Simulation summary

MS2 run on PbCdI4 (P2/m), sheet, 1 layer finished: theoretical band gap Eg = 2.55 eV
PBE0@PBE run on zinc-blende SiGe, (110) facet, film thickness: 5.9 Å, termination: H finished: theoretical band gap Eg = 2.82 eV [observed: Si0.5Ge0.5 (alloy, amorphous): optical gap 1.43 eV (film, hydrogenated a-Si,Ge:H, about 50 at.% Ge, magnetron sputtered, Tauc plot)]
HSE06@PBE run on Sb2S3 (R-3m) finished: theoretical band gap Eg = 0.56 eV [observed: Sb2S3 (stibnite, Pnma): band gap 1.72 eV]
PBE run on LiNaAg2O2 (C2/c) finished: theoretical band gap Eg = 1.08 eV
LDA run on Au2O3 (Fdd2), (010) surface, 9.6 Å film finished: theoretical band gap Eg = 0.20 eV
PBE run on SnSi7 (R3) finished: theoretical band gap Eg = 0.00 eV
HSE06@PBE run on B3 AlP, (110) facet, slab thickness = 7.7 Å finished: theoretical band gap Eg = 2.10 eV [observed: bulk AlP (zincblende, F-43m): band gap 2.41 eV (300 K, indirect)]
r2SCAN run on rhombohedral LaCuO3 finished: theoretical band gap Eg = 0.00 eV
HSE06@PBE run on beta-GaSe (P6_3/mmc), isolated sheet, 3-layer-thick film finished: theoretical band gap Eg = 1.97 eV [observed: GaSe (P63/mmc): band gap 2.3 eV (film, 3 layers, 77 K, scanning tunnelling spectroscopy)]
HSE06+D3(BJ) run on B3AlP2As2 (Cm), (010) facet, slab thickness = 5.1 Å (remark: doubtful: the step to a band edge, which was taken from another method's bands, may not hold here) finished: theoretical band gap Eg = 0.00 eV
rev-vdW-DF2 run on HfVSe4 (C2/m) finished: theoretical band gap Eg = 0.00 eV
LDA run on BeZrB, thin (11-20)-oriented layer, about 8 Å thick, orientation given in the ordered crystal's axes, with magnesium in place of the outermost beryllium finished: theoretical band gap Eg = 0.00 eV
HSE06@PBE run on wurtzite GaP, (11-20) facet, slab thickness = 7.7 Å finished: theoretical band gap Eg = 2.43 eV [observed: GaP (P63mc): band gap 2.19 eV (nanostructure, film, 10 K, photoluminescence excitation)]
PBEsol run on W2MoS6 (Cm), isolated sheet, 2-layer-thick film finished: theoretical band gap Eg = 1.28 eV
HSE06 run on SiS2 (Pa-3), (001) surface, 5.7 Å film (remark: doubtful: the cells may differ in a second way, such as a distortion that only some of them made, so their differences needn't come from the stated change) finished: theoretical band gap Eg = 1.93 eV
r2SCAN run on LaNi2SnSi (I4mm) finished: theoretical band gap Eg = 0.00 eV